Zr₂N in P4₂/mnm was studied in DFT-r2SCAN, where its volume equals 16.1 A^3/atom.
Within DFT-r2SCAN, AlLaSr in P6₃/mmc is found to have a volume of 32.8 A^3/atom.
Nb₄FeSe₈ in P6₃/mmc was studied in DFT-r2SCAN, where its volume equals 20.9 A^3/atom.
AlLa₃O₆ in Cmc2₁ was studied in r2SCAN+rVV10, where its volume equals 15.4 A^3/atom.
CuPd₂Lu in Pnma was studied in DFT-r2SCAN, where its volume equals 16.7 A^3/atom.
Cu₂AgPS₄ in Pmn2₁ was studied in DFT-r2SCAN, where its volume equals 18.5 A^3/atom.
Ca₃Sr₅Si₄ in Pm was studied in DFT-r2SCAN, where its volume equals 31.0 A^3/atom.
VPtO₄ in I4₁md was studied in DFT-r2SCAN, where its volume equals 10.3 A^3/atom.
Within DFT-r2SCAN, TbPdIn in P-62m is found to have a volume of 21.8 A^3/atom.
When FeLaO3 (Pnma) is measured, the volume is 12.14 Å³/atom (275 K, diffraction). orthorhombic FeLaO₃ was studied in DFT-HSE06, where its volume equals 12.1 A^3/atom.
Within DFT-r2SCAN, Pt₅YSi in P4/mmm is found to have a volume of 16.5 A^3/atom.
As measured, NiP2 (C2/c) has a volume of 14.50 Å³/atom (diffraction). monoclinic NiP2 in C2/c was studied in DFT-r2SCAN, where its volume equals 14.7 A^3/atom.
Within DFT-r2SCAN, RbCuTe3 in P21/c is found to have a volume of 35.7 A^3/atom.
Within r2SCAN+rVV10, VNiF₆ in R-3 is found to have a volume of 11.3 A^3/atom.
Ta₅HfHo₆N₁₂ in P-62m was studied in DFT-r2SCAN, where its volume equals 12.0 A^3/atom.
In experiments on BaCdSbF (P4/nmm), the volume is 25.53 Å³/atom (200 K, diffraction). Within HSE06+D3, BaCdSbF in P4/nmm is found to have a volume of 24.6 A^3/atom.
Within r2SCAN+rVV10, CuHg2GaS4 in I-42m is found to have a volume of 21.7 A^3/atom.
Within DFT-HSE06, ZnSn2O5 in Cmcm is found to have a volume of 13.0 A^3/atom.
MnBa₂₄Si₇O₄₀ in I-4m2 was studied in r2SCAN0, where its volume equals 16.6 A^3/atom.
InWTi₂ in P4/mmm was studied in r2SCAN+rVV10, where its volume equals 17.2 A^3/atom.
In the lab, W2SmTlO8 (C2/c) shows a volume of 13.82 Å³/atom (diffraction). W₂SmTlO₈ in C2/m was studied in DFT-r2SCAN, where its volume equals 14.0 A^3/atom.
Within DFT-r2SCAN, Sc3Co2In4 in P-6 is found to have a volume of 19.1 A^3/atom.
Within DFT-r2SCAN, Sr₂As in I4/mmm is found to have a volume of 32.9 A^3/atom.
Within DFT-r2SCAN, HfCrSi in Pnma is found to have a volume of 15.8 A^3/atom.
MoSnF₅ in C2/c was studied in r2SCAN+U, where its volume equals 15.2 A^3/atom.
ZrBa₆O₈ in Fm-3m was studied in DFT-HSE06, where its volume equals 20.7 A^3/atom.
In₃Sc₆O₂ in I4/mmm was studied in r2SCAN+rVV10, where its volume equals 20.0 A^3/atom.
Within DFT-r2SCAN, MoLa₂N₃ in Immm is found to have a volume of 15.8 A^3/atom.
Within DFT-r2SCAN, BeSiAsP in Cc is found to have a volume of 17.8 A^3/atom.
BaAl2Te2Se2 in Cccm was studied in r2SCAN+rVV10, where its volume equals 32.1 A^3/atom.
Within DFT-r2SCAN, Zn₃Hf₃O in Fd-3m is found to have a volume of 15.2 A^3/atom.
Experimentally, C4H2O3 (P212121) has a volume of 11.48 Å³/atom (130 K, diffraction). C₄H₂O₃ in P2₁2₁2₁ was studied in r2SCAN+rVV10, where its volume equals 10.8 A^3/atom.